Simulation summary

We ran DFT-PBE on Hf3ZrO8 (P-42m) (-0.75% biaxial strain in the (001) plane) and found that its V/N is 11.3 A^3/atom.
When GeNiPt (Pmn21) is calculated with PET-OMat-S (machine-learned potential), the V/N is 14.4 A^3/atom.
We ran DFT-PBEsol on ordered Ga0.5Al0.5P0.5Sb0.5 (Pmm2) (shear strain of +2.25% between the [010] and [001] directions) (remark: doubtful: the gap is so narrow that the bands may be inverted) and found that its CBM effective mass is 0.15 m0.
When PdPtSi2 (Pmc21) (+1% uniaxial strain parallel to [001]) is calculated with PET-MAD-S 1.6 (machine-learned potential), the V/N is 15.0 A^3/atom.
When AuHgPbSb2 (Cm) is calculated with DFT-PBEsol, the E_form is 0.04 eV/atom.
We ran DFT-r2SCAN on CdHgSe3Zn (Cm) (lattice fixed to that of CdHgZnS3) and found that its average nearest-neighbor distance ⟨d_NN⟩ is 2.414 Å and its mean distance d_avg of the 4 nearest atoms from the Se site is 2.485 Å.
We ran PBE+U on Ni2O5Pr2 (Pbam) and found that its lattice constant a is 5.734 Å, its unit cell dimension b is 10.08 Å and its c-axis lattice parameter is 3.949 Å.
We ran rev-vdW-DF2 on Ge2Al2Te5 (P-3m1) (-2.4% biaxial strain in the (0001) plane) and found that its ε_⊥ (normal to the (0001) plane) is 1.882 %.
We ran DFT (LDA) on Na2O3Zn2 (P43212) and found that its hole eff. mass (directional harmonic avg.) is 0.827 m0.
When ClY (R-3m) is calculated with rev-vdW-DF2, the V/N is 27.4 A^3/atom.
Experimentally, Fe (Im-3m) has a shear modulus of 82 GPa (α bcc), a Young's modulus of 210 GPa (α, 293 K) and a C11 of 243.1 GPa (bcc). When bcc Fe (Im-3m) is calculated with rev-vdW-DF2, the N(E) within ~0.2 eV of E_F is 0.976 states/eV per atom, the average Fermi velocity is 4.061 10⁵ m/s, the spin polarization near the Fermi level is 44.39 %, the arithmetic mean of the Voigt and Reuss shear moduli is 94.44 GPa, the Young's modulus (Voigt–Reuss–Hill average) is 246.1 GPa and the C11 is 303.0 GPa.
When CuAu-ordered GaAs0.5Sb0.5 (P-4m2) (+0.5% uniaxial strain parallel to [001]) is calculated with PW91, the V/N is 27.3 A^3/atom.
When ordered Hf0.5Ti0.5O2 (Pmmm) (shear strain of +2.25% between the [001] and [100] directions) is calculated with PBE0, the theoretical smallest direct gap is 4.128 eV.
We ran PBE+U on C2Eu7Tl3 (Cmmm) and found that its V/N is 30.3 A^3/atom.
We ran WC on Ge2TaZr (Pmm2) and found that its theoretical band gap is 0.00 eV.
We ran DFT-PBE on NbO4Sc (Cmmm) (shear strain of +2.4% between the [100] and [001] directions) and found that its hole eff. mass (directional harmonic avg.) is 2.017 m0.
Experiment gives MoNa2O4 (cubic spinel, Fd-3m) a highest zone-centre phonon of 888 cm⁻¹ (powder, 300 K, Raman spectroscopy). When MoNa2O4 (Cmcm) is calculated with DFT-PBE (remark: without LO-TO splitting), the top zone-centre optical mode is 891 cm⁻¹.
We ran revPBE on PtNi3Al4 (P4/mmm) (+2.4% biaxial strain in the (001) plane, other dimensions held) and found that its D(E_F) is 0.429 states/eV per atom.
We ran HSE06@PBE on CdGeH2O4 (Pm) (biaxially strained by -1% in the (001) plane) and found that its theoretical smallest direct gap is 3.242 eV.
We ran DFT (LDA) on AlB5N6 (P-62m) and found that its theoretical smallest direct gap is 3.656 eV.
We ran PET-MAD-S 1.6 (machine-learned potential) on BaCa2F6 (P-3m1) and found that its V/N is 15.6 A^3/atom.
When InN (P-6m2) is calculated with PBE+D3 (remark: doubtful), the N(E) within ~0.4 eV of E_F is 0.198 states/eV per atom.
We ran DFT (LDA) on FeIr (R-3m) and found that its N(E) within ~0.4 eV of E_F is 1.042 states/eV per atom and its maximum local spin moment is 2.162 μ_B.
We ran DFT-r2SCAN on Ba2F18Ni7 (P-1) and found that its maximum local spin moment is 1.750 μ_B.
In experiments on unstrained CaCu3Ti4O12 (Im-3), the volume is 10.15 Å³/atom (diffraction). We ran DFT-PBEsol on CaCu3Ti4O12 (Im-3) (+1.5% biaxial strain in the (111) plane) and found that its V/N is 10.2 A^3/atom.
When AsGa2InP2 (Imm2) is calculated with DFT-PBEsol, the V/N is 22.6 A^3/atom.
When ordered Zn2Sn0.5Si0.5O4 (I-4) (lattice fixed to that of Zn4GeSiO8) is calculated with DFT-r2SCAN (remark: doubtful), the hole eff. mass (directional harmonic avg.) is 4.319 m0.
When STeW (R3m) ((0001) in-plane biaxial strain of +1%, no out-of-plane cell relaxation) is calculated with PET-OMat-S+D3(BJ) (machine-learned potential) (remark: without LO-TO splitting), the top zone-centre optical mode is 392 cm⁻¹.
When CGeSi10 (Cm) is calculated with DFT-PBE (remark: doubtful: the gap is so narrow that the bands may be crossed or inverted), the theoretical smallest direct gap is 0.056 eV.
When ordered Sn0.5Ge0.5Sb2Se4 (Cm) (biaxially strained by -1.5% in the (010) plane) is calculated with DFT-r2SCAN, the V/N is 28.6 A^3/atom.
When CoNi3Pd2 (C2) is calculated with EAM (force field), the V/N is 12.5 A^3/atom.
When Ba2O5Sb2 (P21/c) is calculated with WC, the CBM effective mass is 0.54 m0.